crystal  space group  system  theory  remark  result  measured
monoclinic MnFeB (101)  C2/m  -  DFT (r2SCAN)  -  surface energy γ 2.37 J m⁻²  -
cubic CrIr3 (221)  Pm-3m  -  DFT (r2SCAN)  -  surface energy γ 2.93 J m⁻²  -
V2WO6  P42/mnm  -  r2SCAN+U  -  largest atom-resolved magnetic moment 1.51 μB; saturation magnetic polarisation J_s 0.00 T; energy of the lowest non-ferromagnetic order relative to the ferromagnetic state -20 meV per magnetic atom  ordered moment = 0.9 μB (for V, neutron powder diffraction)
triclinic Gd(C6H4O3N)(SO4)·2H2O  P-1  -  r2SCAN+rVV10  -  density 2.57 g/cc; energy relative to competing phases 99 meV/atom; E_coh 5.06 eV atom⁻¹  -
tetragonal Ti4ZnBi2  I4/mcm  -  r2SCAN+rVV10  -  net spin moment 0.70 μB per atom  -
LiScSe2  R-3m  -  hybrid DFT (HSE06)  -  theoretical minimum direct band gap 3.00 eV; theoretical energy gap including spin-orbit interaction 1.85 eV  -
δ-Ni2Al3  P-3m1  -  DFT (r2SCAN)  -  modulus of elasticity in shear 100 GPa; Young's modulus E 244 GPa  Young's modulus = 224 GPa
monoclinic BaMn2Ru4O11  C2/c  -  DFT (r2SCAN)  -  largest atom-resolved magnetic moment 3.52 μB; saturation magnetic polarisation J_s 0.11 T; energy of the lowest non-ferromagnetic order relative to the ferromagnetic state -108 meV per magnetic atom  -
orthorhombic PbGa2O4  Ama2  -  hybrid DFT (HSE06)  -  theoretical E_g 4.78 eV  -
tetragonal Mo3Si4  I4/mmm  -  the RPA on the bulk modulus (on r2SCAN's orbitals)  -  bulk modulus K calculated within the RPA 210 GPa  -
tetragonal HfO2  -  -  DFT (r2SCAN)  -  net spin moment 0.00 μB per atom  -
monoclinic Na2Pb3S4  C2/m  temperature: 300  r2SCAN+rVV10  -  maximum directional lattice thermal conductivity at 300 K from the Boltzmann transport equation with r2SCAN 1.27 W/(m·K); directionally averaged lattice thermal conductivity κ_l at 300 K for a monoisotopic composition (Peierls–Boltzmann equation, r2SCAN) 1.02 W/(m·K); four-phonon scattering fraction for heat-carrying modes at 300 K from the Boltzmann transport equation with r2SCAN 17.0 %; thermal-conductivity-weighted median phonon mean free path at 300 K from r2SCAN BTE calculations 17.7 nm; lattice thermal conductivity along the a axis at 300 K from the Boltzmann transport equation with r2SCAN 0.94 W/(m·K); r2SCAN lattice thermal conductivity κ_L in the b direction at 300 K from the phonon Boltzmann equation 1.27 W/(m·K)  -
orthorhombic Sm2Pt3Ge5 (121)  Ibam  -  DFT (r2SCAN)  -  surface energy γ 1.01 J m⁻²  -
monoclinic Nb3NiSi3  C2/m  -  DFT (r2SCAN)  -  volume 14.5 Å³ per atom  -
tetragonal La5Ag3  I4/mcm  -  DFT (r2SCAN)  -  E_f -0.16 eV atom⁻¹  -
LiMgAlH6  P63  reaction: emptying_H2  the RPA on a reaction (on r2SCAN's orbitals, with some energies from r2SCAN)  from its rivals  RPA H2 removal energy averaged over the entire H2 content 0.65 eV per molecule  -
monoclinic Sb4Se3SI4  Pm  -  r2SCAN+rVV10  -  modulus of elasticity in shear 11 GPa; Young's modulus E 28 GPa  -
triclinic C22H4O2F8 (11-2)  P-1  -  r2SCAN+rVV10  -  surface energy γ 0.13 J m⁻²  -
monoclinic MgSiAsP  Cc  -  hybrid DFT (HSE06)  -  theoretical minimum direct band gap 1.86 eV  -
tetragonal Ti4WC4  I4/m  -  PBEsol+DMFT at 600 K with a fixed double counting, paramagnetic  -  DMFT gap in the paramagnetic phase 0.0 eV; DMFT quasiparticle mass enhancement m*/m_b 1.07; DMFT Sommerfeld coefficient per mole of formula units 8.8 mJ/(mol K²); largest DMFT instantaneous on-site magnetic moment (z component) 1.52 μB; largest screened local moment along one axis from paramagnetic DMFT 0.02 μB  -
monoclinic FeNi5  C2/m  -  DFT (r2SCAN)  -  largest atom-resolved magnetic moment 3.04 μB; saturation magnetic polarisation J_s 1.17 T; abs((N_↑ − N_↓)/(N_↑ + N_↓)) at E_F 68 %; energy of the lowest non-ferromagnetic order relative to the ferromagnetic state 48 meV per magnetic atom  -
cubic PoO2  Fm-3m  -  hybrid DFT (HSE06)  -  HSE06 bulk modulus 196 GPa; shear modulus (HSE06) 88.2 GPa; modulus of elasticity (HSE06) 230 GPa  -
hexagonal ThCu2Sn  P6_3/mmc  -  DFT (r2SCAN)  -  E_f -0.42 eV atom⁻¹  -
orthorhombic HfFeAl  Cmcm  -  DFT (r2SCAN)  -  bulk modulus 130 GPa  -